Simulation summary

With HSE06, we obtain for PdMoTa2 in Fm-3m, No. 225 a density of states within about 0.2 eV of the Fermi level of 0.867 states/eV per atom and a mean Fermi velocity of 4.390 10⁵ m/s.

With WC, we obtain for CaCu5-type Pt5Sr ((10-10) biaxial strain, ε = -2.4%) a density of states within about 0.2 eV of the Fermi level of 0.583 states/eV per atom, an energy relative to the unstrained cell of 22.62 meV/atom and a mean in-plane stress, positive in tension of -8.377 GPa.

With PBEsol+SOC, we obtain for MoSi2-type Au2Al in I4/mmm a density of states within about 0.2 eV of the Fermi level of 0.243 states/eV per atom and a mean Fermi velocity of 11.03 10⁵ m/s.

With rMS-RPBEl, we obtain for Al2Li2SeTe3 in P3m1, No. 156 a density of states within about 0.2 eV of the Fermi level of 0.947 states/eV per atom.

Calculations on RuW2Ti in Immm, No. 71 with r2SCAN yield a density of states within about 0.2 eV of the Fermi level of 0.554 states/eV per atom, a mean Fermi velocity of 5.483 10⁵ m/s, a Drude plasma energy (mean over directions) of 5.737 eV and a resistivity times mean free path, ρλ (mean over directions) of 9.703 10⁻¹⁶ Ω m².

With GAM, we obtain for KBaV2O6 in Fm-3m a density of states within about 0.2 eV of the Fermi level of 0.260 states/eV per atom.

With MS-B86bl, we obtain for Zr2YN3 in I4/mmm, No. 139 ((001) biaxial strain, ε = +1%) a density of states within about 0.2 eV of the Fermi level of 0.273 states/eV per atom, an energy relative to the unstrained cell of 3.833 meV/atom and a mean in-plane stress, positive in tension of 4.765 GPa.

With r2SCAN, we obtain for L12 Mn3Ge (uniaxial [001] strain of +2.4%) a density of states within about 0.2 eV of the Fermi level of 0.639 states/eV per atom, a mean Fermi velocity of 2.933 10⁵ m/s, a spin polarisation near the Fermi level of -38.89 %, a largest spin moment on one atom of 3.267 μB, an energy relative to the unstrained cell of 3.483 meV/atom and a uniaxial stress, positive in tension of 3.469 GPa. When unstrained Mn3Ge (Pm-3m) is measured, the ordered moment is 0.87 μB (powder, for Mn, saturation magnetisation per Mn).

With HSE06, we obtain for TiNbNi2Zn2 in P-3m1 (at 5 GPa) a density of states within about 0.2 eV of the Fermi level of 0.348 states/eV per atom.

Calculations on NbZrBa2O6 in Fm-3m, No. 225 with r2SCAN yield a density of states within about 0.2 eV of the Fermi level of 0.220 states/eV per atom, a shear modulus (Hill average) of 94.54 GPa, a Young's modulus (Hill average) of 240.2 GPa, an elastic constant C11 of 331.2 GPa, an elastic constant C12 of 95.58 GPa and an elastic constant C44 of 81.58 GPa.

With rVV10, we obtain for In4SSe3Te2 in R3m (on the lattice of Sb4SSe3Te2) a density of states within about 0.2 eV of the Fermi level of 0.285 states/eV per atom.

Calculations on VW2HfC4 in P4/mmm, No. 123 (using the HfTa2VC4 cell parameters) with HSE06 yield a density of states within about 0.2 eV of the Fermi level of 0.355 states/eV per atom.

Calculations on RuV5 in Cmmm, No. 65 with LDA (VWN) yield a density of states within about 0.2 eV of the Fermi level of 0.988 states/eV per atom.

Calculations on AuAgNa2Te2 in P-6m2, No. 187 with r2SCAN yield a density of states within about 0.2 eV of the Fermi level of 0.025 states/eV per atom.

With PBEsol, we obtain for Hf2BSe MAX phase a density of states within about 0.2 eV of the Fermi level of 0.416 states/eV per atom.

With r²SCAN+SOC, we obtain for CrIr3 in Pm-3m a density of states within about 0.2 eV of the Fermi level of 0.688 states/eV per atom, a largest spin moment on one atom of 2.464 μB and a largest orbital moment on one atom, in size of 0.093 μB.

Calculations on Ta2W3Ru2 in R-3m with HISS yield a density of states within about 0.2 eV of the Fermi level of 0.518 states/eV per atom.

With rev-vdW-DF2, we obtain for Nb3Te2 in I4/mmm a density of states within about 0.2 eV of the Fermi level of 0.489 states/eV per atom.

Calculations on SnTaZrS6 in P3m1, No. 156 (at p = 1 GPa) with r²SCAN+D3(BJ) yield a density of states within about 0.2 eV of the Fermi level of 0.274 states/eV per atom.

Calculations on In3Te4 in R-3m, No. 166 ((0001) biaxial strain, ε = -1%) with LDA yield a density of states within about 0.2 eV of the Fermi level of 0.234 states/eV per atom, an energy relative to the unstrained cell of 1.276 meV/atom and a mean in-plane stress, positive in tension of -0.793 GPa.

With HSE03, we obtain for KCu4P3 in R-3m a density of states within about 0.2 eV of the Fermi level of 0.378 states/eV per atom.

With HSE06, we obtain for RuTiK2C6 in Fm-3m, No. 225 a density of states within about 0.2 eV of the Fermi level of 0.393 states/eV per atom.

With LDA, we obtain for Y2C in Cmcm a density of states within about 0.2 eV of the Fermi level of 0.967 states/eV per atom.

Calculations on Mo in Im-3m with LDA yield a density of states within about 0.2 eV of the Fermi level of 0.624 states/eV per atom, a mean Fermi velocity of 8.144 10⁵ m/s, a Drude plasma energy (mean over directions) of 9.100 eV and a resistivity times mean free path, ρλ (mean over directions) of 5.634 10⁻¹⁶ Ω m². In the lab, it shows a plasma energy of 7.2 eV (295 K, Drude fit). In the lab, Mo (Im-3m) shows a product of resistivity and mean free path of 6.2 10⁻¹⁶ Ω m² (film, 295 K, by Fuchs' model, Fuchs-Sondheimer fit of resistivity against thickness).